When YAl₂AsSe₆ (#1) is calculated with DFT-r2SCAN, the calculated E_gap is 1.77 eV.
Measurements on CaSnN2 (R-3m) find a band gap of 2.3 eV (UV-vis diffuse reflectance). We ran DFT-HSE06 on CaSnN₂ (#166) and found that its calculated E_gap is 2.77 eV.
We ran DD-r²SCANH with spin-orbit coupling on scheelite-type RbReO₄ and found that its calculated E_gap is 8.01 eV.
When WS₄ (#47) is calculated with r²SCAN+rVV10, the calculated E_gap is 0.48 eV.